{"formula": "In3GaAs4", "sg": "Amm2, No. 38", "experiment": "In3GaAs4 (alloy, F-43m): band gap = 0.57 eV (13 K, photoluminescence)", "xc": "HSE06 hybrid DFT", "calculated Eg^dir [eV]": 0.437}